Simulation summary

Task: estimate the DFT (r2SCAN) result for NaLi₂TlTe₃ (P4/mmm).
Answer: volume 32 Å3/atom

Task: estimate the rigid-ion Morse (force field) result for monoclinic ZrO₂(010) (P2₁/c) (10.5 Å film).
Answer: surface energy σ 3.9 J/m^2
In experiments on ZrO2 (monoclinic, P21/c), the mean surface energy is 2.9 J/m² (surface enthalpy, hydrated surface, averaged over facets, calorimetry on nanoparticles).

Task: estimate the DFT (PBEsol) result for Ir3Ge7-type Mo₃Sb₇ (remark: doubtful).
Answer: mean density of states in a window of roughly ±0.4 eV centred on EF 0.706 states/eV per atom

Task: estimate the DFT (LDA) result for K2BiSbO6 (R3).
Answer: VRH shear modulus G 31.40 GPa, E_Hill 82.24 GPa, max. Γ phonon freq. (computed cell) 606.5 cm-1, ν_VRH 0.309, vL (polycrystal) 4.631 km/s and vt (polycrystal) 2.433 km/s

Task: estimate the DFT (LDA) result for AuCu₃Sn₄(010) (C2/m) (8.5 Å film).
Answer: mean density of states in a window of roughly ±0.2 eV centred on EF 0.456 states/eV per atom

Q: What does vdW-DF give for LaTe₂(100) (Pma2) (20.3 Å film)?
A: The calculated energy gap is 0.0 eV.

Q: What does DFT (r2SCAN) give for Nb₆GaGe (Pm3̄)?
A: The E_form is -0.3 eV/atom.

Q: What does PW91 give for zinc-blende InBi (remark: doubtful)?
A: The mean density of states in a window of roughly ±0.2 eV centred on EF is 0.100 states/eV per atom.

Q: What does DFT (LDA) give for Ge on the In site (Ge_In) (next to 1 As and 3 P) in ordered In₀.₆Al₀.₄P₀.₄As₀.₆ (Cm) (1 in 9) (remark: doubtful: it includes the strain energy of another functional's geometry)?
A: The substitution energy is 1.1 eV.

Q: What does DFT (PBE) give for ZrCoH₃ (Cmcm)?
A: The unit-cell edge length a is 3.538 Å, the lattice parameter b is 10.37 Å, the unit cell dimension c is 4.312 Å, the density ρ is 6.431 g/cm3, the average nearest-neighbor distance is 1.750 Å and the shortest interatomic distance d_min is 1.616 Å.
Experiment gives it a = 3.527, b = 10.463, c = 4.343 Å (powder, 298 K, diffraction, on the paper's own axes) and a density of 6.5 g/cm³.

Q: What does DFT (r2SCAN) give for Sc₂Pt₃Si₂(010) (Pbam) (8.7 Å film)?
A: The WF is 3.8 eV.

Task: estimate the r²SCAN+rVV10 result for chalcopyrite MgSiAs2 (I-42d).
Answer: E_form -0.4 eV/atom

Task: estimate the DFT (PBE) result for a neutral Ga vacancy defect (v_Ga) in GaSb (P3m1) (36-atom cell).
Answer: mean outward relaxation of the nearest neighbours around the defect -0.260 Å and greatest distance moved by any host atom 0.356 Å

Task: estimate the rev-vdW-DF2 result for Hf₂SnS₆ (C2/m).
Answer: electron band mass 0.59 m₀

Q: What does DFT (PBEsol) give for a neutral Co vacancy defect (v_Co) (site 2 of 2) in RuCoNi₂Ge₄ (Pm) (32-atom cell)?
A: The mean outward relaxation of the nearest neighbours around the defect is -0.059 Å and the greatest distance moved by any host atom is 0.104 Å.

Q: What does DFT (PBEsol) give for Ag (R3̄m)?
A: The mean density of states in a window of roughly ±0.4 eV centred on EF is 0.270 states/eV per atom.

Task: estimate the vdW-DF-cx result for Ti₃Nb₂N₅ (C2/m).
Answer: mean density of states in a window of roughly ±0.4 eV centred on EF 0.417 states/eV per atom

Task: estimate the WC result for ordered Hf₀.₅Ti₀.₅NiSn(110) (Pmn2₁) (3.8 Å film).
Answer: CBM depth below vacuum 4.0 eV

Q: What does DFT (r2SCAN) give for PbCdHgSeTe₂ (Cm)?
A: The density ρ is 6.996 g/cm3, the average nearest-neighbor distance is 2.774 Å, the unit-cell edge length a is 16.89 Å, the lattice parameter b is 4.521 Å, the unit cell dimension c is 11.05 Å and the β angle of the conventional unit cell is 106.1 degrees.

Task: estimate the DFT (PBE) result for a neutral Se vacancy defect (v_Se) (site 1 of 3) in ordered CdSe₀.₇₅Te₀.₂₅ (P3m1) (32-atom cell, from the pure elements).
Answer: defect formation energy 2.7 eV

Q: What does PBE+D3(BJ) give for a neutral Se vacancy (site 2 of 3) in Sn4S4Se3Te (P3m1) (36-atom cell)?
A: The mean density of states in a window of roughly ±0.4 eV centred on EF is 0.175 states/eV per atom.

Q: What does DFT (PBE) give for B20 FeSi(001) (4.4 Å film) (remark: doubtful)?
A: The calculated energy gap is 0.2 eV.
Experiment gives bulk FeSi (cubic, P213) a band gap of 0.06 eV (approximate, below 100 K; gap closes at higher temperature).

Q: What does DFT (PBEsol) give for Mg₂Cu₂SnSb(100) (Pmn2₁) (6.5 Å film)?
A: The WF is 4.2 eV.

Q: What does PBE+D3(BJ) give for a sheet of In2Ga2Se3Te (Pm) (2 layers)?
A: The calculated minimum direct band gap is 0.984 eV.

Q: What does DFT (PBE) give for a neutral P vacancy defect (v_P) in Na₃Sc₃Ag₆As₄P₂ (P321) (36-atom cell)?
A: The mean outward relaxation of the nearest neighbours around the defect is -0.080 Å and the greatest distance moved by any host atom is 0.215 Å.

Task: estimate the DFT (PBE) result for Cr substituting for Fe (next to 4 Fe and 8 Ni) in MnFe3Ni4 (I4/mmm) (8.33% Cr) (remark: doubtful).
Answer: unit-cell edge length a 5.041 Å, unit cell dimension c 7.173 Å, ⟨d⟩ from the doped site to its 12 NNs 2.518 Å and relative change in mean atomic volume -0.792 %

Task: estimate the DFT (PBE) result for CaMg₂Sb₂(0001) (P3̄m1) (22.7 Å film).
Answer: valence band maximum below the vacuum level 3.9 eV

Task: estimate the DFT (PBEsol) result for neutral Ge on the Ti site (Ge_Ti) (site 2 of 2) in GeTi₂VO₈ (Cmm2) (24-atom cell, from the pure elements) (remark: doubtful: it includes the strain energy of another functional's geometry).
Answer: defect formation energy 3.8 eV

Task: estimate the HSE06@PBE result for LaAlO₃ (I4/mcm).
Answer: calculated minimum direct band gap 5.352 eV
In experiments on LaAlO3 (perovskite, R-3c), the band gap is 5.6 eV.

Q: What does DFT (PBE) give for ordered HgS₀.₂Te₀.₈ (R3m)?
A: The mean density of states in a window of roughly ±0.4 eV centred on EF is 0.078 states/eV per atom.

Q: What does DFT (PBE) give for ZrTaC₂ (P4/mmm)?
A: The unit-cell edge length a is 3.244 Å, the unit cell dimension c is 4.561 Å, the density ρ is 10.25 g/cm3, the average nearest-neighbor distance is 2.280 Å and the shortest interatomic distance d_min is 2.280 Å.

Task: estimate the r²SCAN+D3(BJ) result for In₃P₂As(112̄0) (P3m1) (8.5 Å film) (remark: doubtful: it includes the strain energy of another functional's geometry).
Answer: surface energy σ 0.8 J/m^2